Simulation summary

Ag2ZnGeS4 in I-42m by r²SCAN (remark: without LO-TO splitting) → ω_max(Γ) 375 cm⁻¹
Pd2CuZn in C2/m by HSE06 (remark: without LO-TO splitting) → ω_max(Γ) 234 cm⁻¹
YAuSe₂ (yttrium gold selenide) in C2/m, monoclinic by PET-OMAD-S (machine-learned potential) (remark: without LO-TO splitting) → ω_max(Γ) 256 cm⁻¹
fluorine in P6₃/m, hexagonal, under 1 GPa pressure by r2SCAN+D3(BJ) (remark: without LO-TO splitting) → ω_max(Γ) 1041 cm⁻¹
Mn-Fe-Co compound MnFe₂Co₃ in P4/mmm, tetragonal by MACE-MPA-0 (machine-learned potential) (remark: without LO-TO splitting) → ω_max(Γ) 258 cm⁻¹
CaIrMnSi₂ (calcium iridium manganese silicide) in I4̄m2, tetragonal by HSE03 (remark: without LO-TO splitting) → ω_max(Γ) 372 cm⁻¹
D022 NbAl3 in I4/mmm, -2.4% biaxial strain in the (110) plane by LDA (remark: without LO-TO splitting) → ω_max(Γ) 409 cm⁻¹
ZnAl2O4 spinel in Fd-3m by r2SCAN+D3(BJ)-ATM (remark: without LO-TO splitting) → ω_max(Γ) 786 cm⁻¹ [observed: highest zone-centre phonon = 758 cm⁻¹ (single crystal, Raman)]